First-principles data

Within DFT-PBEsol, trigonal AlAs2Ga2N (P3m1, #156) is found to have a bulk modulus of 83 GPa.
Within PET-OMat-S (machine-learned potential), trigonal ordered NiSe0.5Te0.5 (P-3m1, #164) is found to have a bulk modulus of 101 GPa.
Within DFT-PBEsol, cubic PbZrO3 (Pm-3m) is found to have a bulk modulus of 169 GPa. As measured, PbZrO3 (Pbam) has a bulk modulus of 102 GPa.
Within PET-MAD-S 1.6 (machine-learned potential), monoclinic Re2TaV (P2/m, #10) is found to have a bulk modulus of 200 GPa.
orthorhombic CoHfSi2 (Pmma, #51) was studied in SevenNet-l3i5 (machine-learned potential), where its bulk modulus equals 149 GPa.
Within PET-MAD-S 1.6 (machine-learned potential), Hg3SnSe2Te2 (Pmmm) is found to have a bulk modulus of 53 GPa.
Within DFT-r2SCAN, cubic PtSiTi (F-43m, #216) is found to have a bulk modulus of 179 GPa.
Within DFT-PBE, delta-WN (P-6m2) is found to have a bulk modulus of 376 GPa. Experiment gives it a bulk modulus of 342 GPa (powder, hydrostatic volume compression).